VSrO₂ in R3̄m, #166, with the lattice vectors of CaVO₂; CHGNet 0.3.0 (machine-learned potential) (remark: without LO-TO splitting); highest zone-center phonon: 448 cm⁻¹
ZnTe in P6₄22, #181, (112̄0) plane strained biaxially by +2.4%; BEEF-vdW (remark: without LO-TO splitting); highest zone-center phonon: 170 cm⁻¹; vs lab value: unstrained ZnTe (zinc blende, F-43m): highest zone-centre phonon = 177 cm⁻¹ (single crystal, 300 K, off-resonance Raman)